{"formula": "monoclinic MnO5Se", "sg": "C2/c", "xc": "r2SCAN+U", "Debye sound velocity [km/s]": 3.66, "max. P-wave velocity VP over all directions [km/s]": 7.92, "minimum sound velocity over all directions [km/s]": 2.45, "Zac (polycrystalline) [MRayl]": 25.1, "Cahill minimum thermal conductivity κ_min at 300 K [W/m-K]": 1.15}
{"formula": "KInI2", "sg": "P4/mmm", "xc": "HSE06", "calculated Eg (direct) [eV]": 2.08}
{"formula": "tetragonal Ag2K4O", "sg": "I4/mmm", "xc": "r²SCAN", "crystal density [g/cm³]": 2.71, "atomization energy per atom [eV atom⁻¹]": 2.12}
{"formula": "hexagonal NbHSe2", "sg": "P63/mmc", "xc": "vdW-DF-cx", "formation energy per atom [eV atom⁻¹]": -0.79}
{"formula": "hexagonal Cu4Na4Se3S", "sg": "P-6m2", "xc": "r²SCAN", "magnetization M [Bohr magnetons per atom]": 0.00}
{"formula": "cubic Fe4MnCoO8", "sg": "F-43m", "case": "start: HSE06", "xc": "spin-polarised G0W0@HSE06 (with PBEsol+U's spin-orbit coupling added)", "SOC-corrected G₀W₀ bandgap (HSE06 starting point) [eV]": 2.49, "conduction-band-edge exchange splitting ΔEex (G₀W₀/HSE06 + SOC) [eV]": 2.08, "separation between the CBM and the lowest empty d state in spin-orbit-corrected one-shot GW starting from HSE06 [eV]": 0.00}
{"formula": "hexagonal Mn3Nb3Ge2As", "sg": "P-62m", "xc": "PBE", "crystal density [g/cm³]": 8.25, "energy above the lowest-energy combination of other phases [meV per atom]": 1, "atomization energy per atom [eV atom⁻¹]": 5.19, "density of states at the Fermi energy [per eV per atom]": 0.54}
{"formula": "tetragonal Co2SrC2", "sg": "I4/mmm", "xc": "r²SCAN", "magnetization M [Bohr magnetons per atom]": 0.00}
{"formula": "tetragonal BiMgK", "sg": "P4/nmm", "xc": "PBE", "calculated Eg (direct) [eV]": 0.40, "observed": "band gap 0.02 eV (single crystal, 5.2 K, scanning tunnelling spectroscopy)"}
{"formula": "tetragonal NiY2N2", "sg": "I4/mmm", "xc": "r²SCAN", "formation energy per atom [eV atom⁻¹]": -1.48}
{"formula": "hexagonal SnPtY", "sg": "P-62m", "xc": "r²SCAN", "average volume per atom [Å^3/atom]": 21.6}
{"formula": "orthorhombic Fe2ScLiP2", "sg": "Pmn21", "xc": "r²SCAN", "average volume per atom [Å^3/atom]": 14.0}
{"formula": "monoclinic Ac4TlK3Se8", "sg": "C2/m", "xc": "r2SCAN+rVV10", "average volume per atom [Å^3/atom]": 33.9}
{"formula": "triclinic Hf3Fe4LuO12", "sg": "P1", "xc": "r2SCAN+U", "formation energy per atom [eV atom⁻¹]": -2.83}
{"formula": "cubic MnLi2Ge", "sg": "F-43m", "xc": "r²SCAN", "formation energy per atom [eV atom⁻¹]": -0.33}
{"formula": "BaCaI4", "sg": "C2/m", "xc": "r2SCAN+rVV10", "calculated band gap Eg [eV]": 3.72}